DFT results

| Formula | Space group | Method | Remark | Formation enthalpy [eV atom⁻¹] | measured |
|---|---|---|---|---|---|
| monoclinic Ta₂Zr₂CN | P2/m, #10 | HSE06 | - | -0.99 | - |
| monoclinic LaAsS₂ | Cm, #8 | PBEsol | - | -1.26 | - |
| germanium(IV) sulfide-II | - | optB88-vdW | doubtful: it includes the strain energy of another functional's geometry | -0.43 | GeS2 (P21/c): formation enthalpy -125 kJ/mol (at 298 K, by fluorine bomb calorimetry) |
| KPN2 | Fd-3m | BLYP | doubtful: it includes the strain energy of another functional's geometry | -0.42 | - |
| monoclinic germania (GeO₂) | C2/m, #12 | RPA@r2SCAN | - | -1.84 | GeO2 (phase not stated): formation enthalpy -580 kJ/mol (298 K) |
| tetragonal Sc₂BaO₂ | I4/mmm, #139 | LDA | - | -2.50 | - |
| CsRbTe | F-43m | LDA | doubtful: it includes the strain energy of another functional's geometry | -1.01 | - |
| orthorhombic Cu₂SOH₂ | Pmn2₁, #31 | MACE-MPA-0+D3(BJ) (machine-learned potential) | doubtful: it relaxed to a cell whose proportions differ from the given one's by over 8% | -0.36 | - |
| trigonal InBaP | P3m1, #156 | N12 | - | -0.51 | - |
| CuAu-ordered Ga₀.₅Al₀.₅N | P-4m2, #115 | PET-OMat-S (machine-learned potential) | - | -0.98 | - |
| hexagonal Sc₂S | P6₃mc, #186 | LDA | - | -1.40 | - |
| orthorhombic AgCuSr₂F₈ | Fmmm, #69 | LDA | doubtful: it includes the strain energy of another functional's geometry | -2.91 | - |
| LaAg2Si2 | I4/mmm | LDA | - | -0.54 | - |
| orthorhombic AlRuTi | Cmcm, #63 | vdW-DF2 | doubtful: it includes the strain energy of another functional's geometry | -0.54 | - |
| trigonal AlScYN₃ | P3m1, #156 | PBEsol | - | -1.63 | - |
| monoclinic AgScS₂ | C2, #5 | rVV10 | doubtful: it includes the strain energy of another functional's geometry | -1.33 | - |
| monoclinic Sn₂In | C2/m, #12 | PET-OMat-S (machine-learned potential) | - | 0.01 | - |
| monoclinic V₃S₂Se₃Te | Cm, #8 | rVV10 | - | -0.69 | - |
| hexagonal MgLi | P-6m2, #187 | HSE06 | doubtful: it includes the strain energy of another functional's geometry | -0.03 | - |
| monoclinic Pt₂PdRh₃La₃Ca₃ | C2, #5 | r2SCAN | - | -0.82 | - |
| orthorhombic PbGe₂Si₂ | Imm2, #44 | LDA | doubtful: it includes the strain energy of another functional's geometry | 0.21 | - |
| TiW2RuN2 | Imm2 | r2SCAN+SOC | - | -0.45 | - |
| orthorhombic indium monoselenide (InSe) | Pnnm, #58 | WC | doubtful: it relaxed to a cell whose proportions differ from the given one's by over 8% | -0.52 | InSe (phase not stated): formation enthalpy -120 kJ/mol |
| monoclinic Fe₂MgO₃ | C2/m, #12 | PBEsol | not the ground state | -1.46 | - |
| Zr2Si2TeSe | P4mm | r2SCAN | - | -1.05 | - |
| rhombohedral MoLa₆O₁₂ | R-3, #148 | MS-B86bl | - | -3.12 | - |
| orthorhombic AuAgPd₂Sc₂ | Amm2, #38 | PET-MAD-S 1.6 (machine-learned potential) | - | -0.75 | - |
| monoclinic Nb₃AgO₈ | C2/c, #15 | HSE06 | - | -2.41 | - |
| tetragonal GaMg₂ | P4/nmm, #129 | LDA | doubtful: it includes the strain energy of another functional's geometry | -0.10 | GaMg2 (P-62c): formation enthalpy -27.2 kJ/mol, or -0.0941 eV/atom (derived from measured fusion and liquid mixing enthalpies, fusion and mixing calorimetry) |
| monoclinic ordered Sn₀.₇₅Ge₀.₂₅O | Pm, #6 | SOGGA | doubtful: it includes the strain energy of another functional's geometry | -1.21 | - |
| orthorhombic lithium hydrogen sulfide (LiHS) | Ama2, #40 | RPA@r2SCAN | - | -0.94 | LiHS (phase not stated): formation enthalpy -60.1 kcal/mol (298 K) |
| orthorhombic RuFeB₂ | Imm2, #44 | r2SCAN | - | -0.13 | - |